Calculated properties

formula & symmetry & system & functional & remark & result & experiment \\
\hline
Pd$_{13}$Ag$_{3}$ & Amm2 & substitutional Au on the Pd site (Au$_\text{Pd}$) (site 5 of 7), 1/26 substitution & r2SCAN+D3(BJ)-ATM & - & density of states within about 0.4 eV of the Fermi level 1.295 states/eV per atom & - \\
Ba$_{3}$Pd$_{2}$Ag$_{7}$ & R$\bar{3}$m & - & r2SCAN+D3(BJ)-ATM & - & density of states within about 0.4 eV of the Fermi level 0.440 states/eV per atom & - \\
HfZrNb$_{2}$N$_{4}$ & P$\bar{6}$m2 & - & PBEsol & - & density of states within about 0.4 eV of the Fermi level 0.364 states/eV per atom & - \\
ferberite (FeWO$_{4}$) & P2/c & - & r2SCAN+rVV10 & - & density of states within about 0.4 eV of the Fermi level 0.234 states/eV per atom; spin polarisation near the Fermi level -95.38 %; largest spin moment on one atom 3.549 μB & ordered moment = 4.75 μB (for Fe, at 30 K, by neutron diffraction, on a powder) \\
Cu$_{2}$PdSn & Pmn2$_{1}$ & neutral Sn vacancy (V$_\text{Sn}$), simulation box of 32 atoms & r²SCAN & - & density of states within about 0.4 eV of the Fermi level 0.352 states/eV per atom & - \\
Ti$_{3}$Rh$_{2}$NiGaAl$_{2}$ & Amm2 & - & HSEsol & - & density of states within about 0.4 eV of the Fermi level 0.217 states/eV per atom & - \\
In$_{3}$Te$_{4}$ & R$\bar{3}$m & - & LDA & - & density of states within about 0.4 eV of the Fermi level 0.279 states/eV per atom & - \\
NbMoAg2Al4 & Pmm2, #25 & silver-site copper (Cu_Ag) (next to 2 Ag, 6 Al, 2 Mo and 2 Nb), 1 of 8 replaced & HSE06 & - & density of states within about 0.4 eV of the Fermi level 0.490 states/eV per atom & - \\
AlB2-type PuB$_{2}$ & P6/mmm & substitutional C on the B site (C$_\text{B}$), 1/24 substitution & LDA & not the ground state & density of states within about 0.4 eV of the Fermi level 1.635 states/eV per atom; spin polarisation near the Fermi level 65.67 %; net spin moment of the cell 45.11 μB; largest spin moment on one atom 3.534 μB & - \\
Ba$_{3}$Fe$_{2}$SnO$_{9}$ & P4/mmm & neutral Ba vacancy (V$_\text{Ba}$) (site 1 of 2), simulation box of 30 atoms & r2SCAN-L & - & density of states within about 0.4 eV of the Fermi level 0.294 states/eV per atom; largest spin moment on one atom 2.820 μB & - \\
Ti$_{3}$Cu$_{4}$Al & Pmm2 & substitutional Ge on the Al site (Ge$_\text{Al}$), 1/4 substitution & optB88-vdW & - & density of states within about 0.4 eV of the Fermi level 0.639 states/eV per atom & - \\
Ba$_{2}$Ag$_{3}$In$_{4}$Ga & P$\bar{4}$m2 & neutral Ba vacancy (V$_\text{Ba}$), simulation box of 30 atoms & optB88-vdW & - & density of states within about 0.4 eV of the Fermi level 0.571 states/eV per atom & - \\
GaSn7Si6Ge10 & P1 & middle pair & r²SCAN & doubtful & density of states within about 0.4 eV of the Fermi level 0.109 states/eV per atom; interaction energy of the pair (negative for attraction) 0.179 eV & - \\
Ti$_{5}$Nb$_{5}$Mo$_{2}$ & C2/m & substitutional vanadium on the Nb site (next to 2 Mo, 4 Nb and 8 Ti), doped with 20% vanadium & r²SCAN & - & density of states within about 0.4 eV of the Fermi level 1.343 states/eV per atom & - \\
Sc$_{2}$ZrNiCu$_{2}$Al$_{3}$ & Amm2 & - & LDA & - & density of states within about 0.4 eV of the Fermi level 0.618 states/eV per atom & - \\
BaPdRhGe2 & I-4m2 & - & HSE12s & - & density of states within about 0.4 eV of the Fermi level 0.518 states/eV per atom & - \\
CoNi$_{4}$Si$_{10}$ & C2/m & - & HSE06 & - & density of states within about 0.4 eV of the Fermi level 0.166 states/eV per atom & - \\
Ba2ZnGa3Al4 & C222 & Li substituting for Ga (5-fold site), 1 in 9 & r²SCAN & - & density of states within about 0.4 eV of the Fermi level 0.323 states/eV per atom & - \\
PdCu$_{2}$Se$_{4}$ & Imma & neutral antisite Cu on the Se sublattice (Cu$_\text{Se}$) (next to 2 Cu and 2 Pd), simulation box of 28 atoms & HSE06 & - & density of states within about 0.4 eV of the Fermi level 0.437 states/eV per atom & - \\
In3AlN3As & Pm & Te substituting for As, 1 in 4 & LDA & - & density of states within about 0.4 eV of the Fermi level 0.174 states/eV per atom & - \\
Ta3NbCo12 & Cmmm & neutral Ta vacancy (site 2 of 2), 32-atom cell & PBEsol & - & density of states within about 0.4 eV of the Fermi level 1.183 states/eV per atom; spin polarisation near the Fermi level -39.99 %; net spin moment of the cell 17.04 μB; largest spin moment on one atom 1.115 μB & - \\
Ta$_{3}$Sn & Pm$\bar{3}$n & substitutional Al on the Sn site (Al$_\text{Sn}$), 1/16 substitution & r²SCAN & - & density of states within about 0.4 eV of the Fermi level 0.930 states/eV per atom & - \\
ScBiS$_{2}$ & C2/c & - & BEEF-vdW & - & density of states within about 0.4 eV of the Fermi level 0.139 states/eV per atom & - \\
FeCoSn$_{4}$ & I422 & neutral antisite Sn on the Fe sublattice (Sn$_\text{Fe}$), simulation box of 24 atoms & HSE06 & - & density of states within about 0.4 eV of the Fermi level 0.324 states/eV per atom; spin polarisation near the Fermi level 4.01 %; largest spin moment on one atom 2.925 μB & - \\
Ni$_{3}$MoAl$_{2}$B$_{4}$ & Cm & - & SOGGA & - & density of states within about 0.4 eV of the Fermi level 0.327 states/eV per atom; energy of mixing from Ni2AlB2 and Mo2AlB2 in the Cmmm structure 64.94 meV/atom & - \\
HfZrGe$_{2}$ & R$\bar{3}$m & neutral antisite Zr on the Hf sublattice (Zr$_\text{Hf}$), simulation box of 28 atoms & r²SCAN & - & density of states within about 0.4 eV of the Fermi level 0.223 states/eV per atom & - \\
La$_{2}$Cd$_{3}$Ga$_{2}$ & C2/m & - & r²SCAN & - & density of states within about 0.4 eV of the Fermi level 0.572 states/eV per atom; shear modulus (Hill average) 28.81 GPa; Young's modulus (Hill average) 74.59 GPa; Poisson's ratio (Hill average) 0.294; longitudinal speed of sound in a polycrystal 3.691 km/s; transverse speed of sound in a polycrystal 1.992 km/s & - \\
Ti$_{2}$RhPtGa$_{2}$ & P$\bar{6}$m2 & neutral Ti vacancy (V$_\text{Ti}$), simulation box of 36 atoms & r²SCAN & - & density of states within about 0.4 eV of the Fermi level 0.626 states/eV per atom & - \\
Zr$_{2}$AuC & P6$_{3}$/mmc & substitutional Si on the C site (Si$_\text{C}$), 1/8 substitution & HSE06 & - & density of states within about 0.4 eV of the Fermi level 0.563 states/eV per atom & - \\
Mo4As3P & Pm & Ni substituting for As (site 1 of 3), 1 in 12 & r²SCAN & - & density of states within about 0.4 eV of the Fermi level 0.589 states/eV per atom & - \\
Mg2Si & Pnma & Ba substituting for Mg (12-fold site), 1 in 16 & r²SCAN & - & density of states within about 0.4 eV of the Fermi level 0.246 states/eV per atom & - \\
ScRhNiZn & F$\bar{4}$3m & - & HSE06 & - & density of states within about 0.4 eV of the Fermi level 0.380 states/eV per atom & - \\